ZnAl2SnN4 (space group Pm), +2% biaxial strain in the (001) plane
functional: HSE06@PBE
calculated Eg^dir: 2.070 eV

monoclinic As1 H4 K1 (space group C2, #5)
functional: WC
calculated Eg^dir: 2.241 eV

orthorhombic C8 O4 Te2 (space group Pca2₁, #29)
functional: HSE06+D3(BJ)
calculated Eg^dir: 2.043 eV
reciprocal of the direction-averaged inverse hole effective mass: 1.827 m_e

cubic intermetallic NbRu₂Al (space group Fm3̄m, #225)
functional: hybrid DFT (HSE06)
remark: doubtful
calculated Eg^dir: 0.380 eV

orthorhombic Ta₂O₅ (tantalum oxide) (space group Pbam, #55), +2% uniaxial strain along [100], other dimensions held
functional: HSE06@PBE
calculated Eg^dir: 4.867 eV
lab value: unstrained Ta2O5 (Amm2): band gap 4.0 eV (powder, diffuse reflectance)

orthorhombic Cl3 F1 (space group Cmc2₁, #36)
functional: v2-sregTM
calculated Eg^dir: 3.050 eV

monoclinic SrCd₂F₆ (strontium cadmium fluoride) (space group C2/m, #12)
functional: hybrid DFT (HSE06)
calculated Eg^dir: 6.104 eV

Pb2ZnHgTe4 (space group Cmmm)
functional: hybrid DFT (HSE06)
calculated Eg^dir: 0.675 eV

monoclinic Cd3 Mg3 S3 Se2 Te1 (space group Cm, #8)
functional: evGW0@r2SCAN
calculated Eg^dir: 2.675 eV

orthorhombic Ca4 Mg1 S1 Te4 (space group Immm, #71)
functional: hybrid DFT (HSE06)
calculated Eg^dir: 2.545 eV

monoclinic O9 P2 Ti2 (space group P2₁/c, #14), +0.8% uniaxial strain along [010]
functional: DFT (r2SCAN)
calculated Eg^dir: 3.494 eV

monoclinic Li₃VO₄ (lithium vanadium oxide) (space group P2/c, #13), -1% uniaxial strain along [010]
functional: DFT (PBEsol)
calculated Eg^dir: 2.285 eV
lab value: unstrained Li3VO4 (Pmn21): optical gap 3.87 eV (single crystal, UV-visible transmission edge)

trigonal Sr₂MgH₆ (strontium magnesium hydride) (space group P3̄m1, #164)
functional: mBEEF
calculated Eg^dir: 3.930 eV

tetragonal Ge (space group P4₃2₁2, #96)
functional: hybrid DFT (HSE06)
calculated Eg^dir: 1.018 eV

rhombohedral ordered Hg₀.₄Mg₀.₆S₀.₈Se₀.₂ (space group R3m, #160)
functional: EV93
calculated Eg^dir: 1.107 eV

trigonal ScGaAl₂O₆ (scandium gallium aluminum oxide) (space group P3̄m1, #164)
functional: PBE0
calculated Eg^dir: 5.944 eV

CdZnSe2 (space group P3m1), -3.6% biaxial strain in the (0001) plane, other dimensions held
functional: hybrid DFT (HSE06)
calculated Eg^dir: 1.563 eV
lab value: unstrained CdZnSe2 (alloy, F-43m): band gap 2.1 eV (experimental value quoted from Adachi's 2009 compilation)

monoclinic S1 Se1 Tl1 (space group P2₁/c, #14), at 3 GPa
functional: rev-vdW-DF2
calculated Eg^dir: 0.659 eV

orthorhombic LaLuO₃ (lanthanum lutetium oxide) (space group Pnma, #62)
functional: LAK
calculated Eg^dir: 4.997 eV
lab value: optical gap 5.6 eV (perovskite)

tetragonal Ag1 La2 Li1 O2 Se2 (space group P4̄m2, #115), on the lattice of LiLa2AgO2S2
functional: hybrid DFT (HSE06)
calculated Eg^dir: 3.240 eV

tetragonal ordered ZnS₀.₂Te₀.₈ (space group I4̄, #82)
functional: rSCAN
calculated Eg^dir: 1.867 eV

α-Zn2V2O7 (space group C2/c)
functional: hybrid DFT (HSE06)
calculated Eg^dir: 4.103 eV

tetragonal ordered Mg₀.₈Zn₀.₂Se₀.₂Te₀.₈ (space group I4̄m2, #119), on the lattice of Cd4ZnSeTe4
functional: DFT (PBEsol)
calculated Eg^dir: 1.673 eV

tetragonal Ag1 B2 Li1 S4 (space group I4̄, #82)
functional: hybrid DFT (HSE06)
calculated Eg^dir: 3.471 eV
reciprocal of the direction-averaged inverse hole effective mass: 1.020 m_e